rev-vdW-DF2 run on tetragonal CdPb3Cu2O6 (P4mm), on the lattice of CdSn3Cu2O6 finished: mean distance to the nearest neighbour = 2.128 Å, mean distance from the Pb site to its 4 nearest neighbours = 2.335 Å
PW91 run on SnO, sheet finished: mean in-plane Young's modulus of the sheet = 64.11 N/m
LAK run on V4CN3 (Cmmm), on the lattice of Nb4CN3 finished: density of states within about 0.2 eV of the Fermi level = 0.917 states/eV per atom
PET-MAD-S 1.6 (machine-learned potential) run on orthorhombic ordered Cs0.5Na0.5Cl (Cmcm) (remark: without LO-TO splitting) finished: highest zone-center phonon = 216 cm⁻¹
LDA+U run on ScCu2InO4 (C2/m), -4.5% biaxial strain in the (010) plane, other dimensions held (remark: doubtful) finished: hole mass (harmonic mean over directions) = 1.984 m_e
PBE run on rhombohedral Ni2Ti2N3F3 (R3), -2% biaxial strain in the (0001) plane finished: strain normal to the (0001) plane = 1.657 %
PW91 run on tetragonal ZrO2, +1% uniaxial strain along [001] finished: electron effective mass = 0.79 electron masses
PBE+U run on ilmenite CoSnO3 (R-3) finished: formation energy = -1.75 eV per atom
r²SCAN run on orthorhombic PbMnCl6 (Pmma) (remark: doubtful: it includes the strain energy of another functional's geometry) finished: formation energy = -1.03 eV per atom
PBEsol run on Ag (Im-3m) finished: volume = 16.8 Å³ per atom; vs experiment: Ag (Fm-3m): volume = 17.05 Å³/atom (293 K, diffraction)
revPBE run on SiGe2C (P-4m2) finished: computed band gap = 0.00 eV
PBE run on hcp Cu (P63/mmc), +3% uniaxial strain along [11-20] (remark: without LO-TO splitting) finished: highest zone-center phonon = 238 cm⁻¹
PET-OMat-S+D3(BJ) (machine-learned potential) run on orthorhombic In2Ga4AlN7 (Imm2) finished: formation energy = -0.54 eV per atom
PET-MAD-S 1.6 (machine-learned potential) run on Li5TaO5 (C2/m), +0.75% uniaxial strain along [100] finished: energy relative to the unstrained cell = 0.264 meV/atom, uniaxial stress, positive in tension = 1.159 GPa
PBE run on CaMgF4 (Pmn21), on the lattice of SrMgF4 finished: computed band gap = 5.61 eV
PW91 run on Y3Ni6Si2 (Im-3m), +2.4% uniaxial strain along [111] (remark: doubtful: the average over energy may be far from the value at the Fermi level itself, and can even change the other way) finished: density of states within about 0.4 eV of the Fermi level = 0.774 states/eV per atom
PBE run on W2MoSi6 (C222), +2.4% biaxial strain in the (100) plane, other dimensions held finished: lowest optical phonon at the zone centre (negative if imaginary) = 135.5 cm⁻¹
PBE run on Ta2O5 (Cmmm) (remark: doubtful) finished: electron effective mass = 0.41 electron masses
PBEsol run on hexagonal NbPbS2 (P63/mmc) finished: formation energy = -0.98 eV per atom
HSE06@PBE run on monoclinic Na5Sb5P6H2 (Cm), +3% shear strain between [100] and [010] finished: computed band gap = 0.79 eV
PBEsol run on hexagonal AuCo2Sn (P-6m2), no spin finished: energy relative to the ferromagnetic start = 113.7 meV per Co atom
r²SCAN run on orthorhombic HfZr2VN4 (Pmm2) finished: density of states within about 0.2 eV of the Fermi level = 0.273 states/eV per atom, spin polarisation near the Fermi level = -3.63 %, largest spin moment on one atom = 2.098 μB
PBEsol run on cubic GaN finished: computed band gap = 1.50 eV; vs experiment: band gap = 3.3 eV (zincblende, 0 K)
LDA run on ZrAgZnC2 (I-4m2) (remark: without LO-TO splitting) finished: highest zone-center phonon = 664 cm⁻¹